Simulation summary

AgLaO2 (space group R-3m) was studied in GW (G0W0@PBE), where its computed lowest direct bandgap equals 3.973 eV.
In experiments on unstrained GaN (P63mc), the highest zone-centre phonon is 692 cm⁻¹ (300 K, inelastic x-ray scattering). α-GaN (sheared by +5.4% between the [0001] and [11-20] axes) was studied in PBE (remark: without LO-TO splitting), where its highest optical phonon frequency at Γ equals 653 cm⁻¹.
Mg2NCl (space group R-3m) (sheared by +1.5% between the [11-20] and [1-100] axes) was studied in LDA, where its computed lowest direct bandgap equals 2.138 eV.
ordered Hf0.25Zr0.25Ti0.5O2 (space group Cm) (-3% axial strain along [010] at fixed cross-section) was studied in r2SCAN, where its lowest optical-branch frequency at the BZ center (negative for an imaginary mode) equals 99.12 cm⁻¹, its ε∞ (isotropic average) equals 4.502 and its static refractive index n(0) averaged over directions equals 2.122.
Measurements on SrTiO3 (Pm-3m) find a band gap of 3.2 eV (bulk). Within GW (G0W0@PBE), cubic SrTiO3 (space group Pm-3m) is found to have a computed band-gap energy of 3.32 eV.
RuMnAl2 (space group P4/mmm) was studied in SevenNet-0 (machine-learned potential), where its enthalpy of formation equals -0.52 eV atom⁻¹.
Within LDA, Pt3Pd5Si8 (space group Cm) is found to have a density of states within about 0.4 eV of the Fermi energy of 0.263 states/eV per atom.
Within PBEsol, SrBaMg4Sb4 (space group P2/m) (remark: doubtful) is found to have an electron band mass of 0.29 m₀.
CsAuBr2Cl (space group Cm) (-2% biaxial strain in the (100) plane) was studied in PBEsol, where its a equals 10.76 angstrom, its length of lattice vector b equals 10.52 angstrom, its c-axis lattice parameter equals 7.545 angstrom, its mass density equals 5.586 g/cm3, its mean nearest-neighbour distance equals 2.674 angstrom and its shortest Cs–X distance (X in the first shell) equals 3.685 angstrom.
Measurements on unstrained CdFe2O4 (spinel, Fd-3m) find a density of 5.76 g/cm³ (X-ray density). Within PBEsol, CdFe2O4 (space group I41/amd) (-1% equibiaxial strain in (001)) is found to have an a of 5.965 angstrom, a c-axis lattice parameter of 9.052 angstrom, a mass density of 5.941 g/cm3, a mean nearest-neighbour distance of 2.007 angstrom, a shortest Fe–X distance (X in the first shell) of 1.983 angstrom and a maximum distance from Fe to its first-shell neighbors of 2.076 angstrom.
Within PBE+U, K2Mn3ZrF12 (space group R-3m) is found to have a largest single-site spin moment (m_max) of 4.670 μ_B.
MoSeTe (space group R3m) (-1.2% equibiaxial strain in (0001)) was studied in optB86b-vdW, where its cell volume per atom equals 22.4 Å³ per atom.
KMnSO4 (space group Pnma) was studied in r2SCAN, where its largest single-site spin moment (m_max) equals 4.660 μ_B.
Within PET-MAD-S 1.6 (machine-learned potential), a sheet of BN (+2.4% uniaxial strain along a shortest lattice vector, other dimensions held) (remark: without LO-TO splitting) is found to have a highest optical phonon frequency at Γ of 1193 cm⁻¹.
Experimentally, SnO2 (P42/mnm) has a band gap of 3.6 eV (bulk). Within PBE, SnO2 (space group P42/nmc) is found to have a computed lowest direct bandgap of 0.786 eV.
As measured, NbP (I41md) has a highest zone-centre phonon of 391 cm⁻¹ (single crystal, Raman at room temperature). NbP (space group I41md) was studied in PBEsol (remark: without LO-TO splitting), where its highest optical phonon frequency at Γ equals 390 cm⁻¹.